DFT results

tetragonal AsZr₂ in P4/nmm by DFT-LDA -> volume per atom 18.8 Å³ per atom
rhombohedral CdMg₄S₅ in R3m by HSE06 hybrid DFT -> computed E_gap 3.35 eV
GaAl3Sb4 in Pmm2 by DFT-LDA -> volume per atom 28.2 Å³ per atom
HfPdGeSi in Pmn21, on the lattice of TiPdGeSi by vdW-DF-cx -> near-Fermi-level density of states (DOS, window half-width ≈ 0.2 eV) 0.368 states/eV per atom
orthorhombic GaLaSe₂ in Pmn2₁ by r2SCAN meta-GGA -> harmonic mean of the directional hole effective masses 0.382 m_0
monoclinic HgMgO₂ in C2/c by SevenNet-l3i5 (machine-learned potential) -> volume per atom 13.8 Å³ per atom
hexagonal silver aluminum oxide in P6₃/mmc by DFT (PBEsol) -> volume per atom 11.0 Å³ per atom; vs observed: volume = 11.09 Å³/atom (diffraction)
tetragonal InN₄ScY₂ in P4/mmm, (001)-plane biaxial strain: +1.5% by DFT (PBEsol) -> E_strain 6.488 meV/atom, average in-plane normal stress (+ tensile, − compressive) 5.074 GPa
AgNiSn in P4/nmm by DFT (PBEsol) -> lowest ω_opt(Γ) (< 0 if imaginary) 74.92 cm⁻¹
tetragonal Ba₂O₄V in I4/mmm, (100)-plane biaxial strain: +1% by PBEsol+DMFT -> largest long-lived d-shell local moment in the paramagnetic state 0.967 Bohr magnetons, highest instantaneous on-site magnetic moment of the d electrons 1.558 Bohr magnetons
monoclinic CoO₆Sr₃ in C2/m by r2SCAN meta-GGA -> near-Fermi-level density of states (DOS, window half-width ≈ 0.2 eV) 0.533 states/eV per atom, spin polarization near the Fermi level -99.99 %, largest atomic spin magnetic moment 1.780 Bohr magnetons
trigonal PtSe₈Zr₃ in P3̄m1, under 3 GPa by r2SCAN+D3(BJ) -> a 3.716 Å, unit-cell edge length c 22.81 Å, mass density 6.700 g/cm3, mean nearest-neighbour distance 2.625 Å, smallest first-neighbour distance of platinum 2.500 Å, longest Pt–X distance (X = first-shell neighbor) 2.500 Å
Ag7Cu in Fm-3m by DFT (PBEsol) -> ρ(300 K) 2.2 μΩ·cm
rhombohedral magnesium metastannate in R32 by evGW@r2SCAN -> computed direct band gap 5.205 eV
monoclinic iodine dioxide fluoride in Cc, (010)-plane biaxial strain: +2% by GW (G0W0@r2SCAN) -> computed direct band gap 4.024 eV
C11b PdTi₂ by EAM (force field) (remark: without LO-TO splitting) -> top zone-centre optical mode 252 cm⁻¹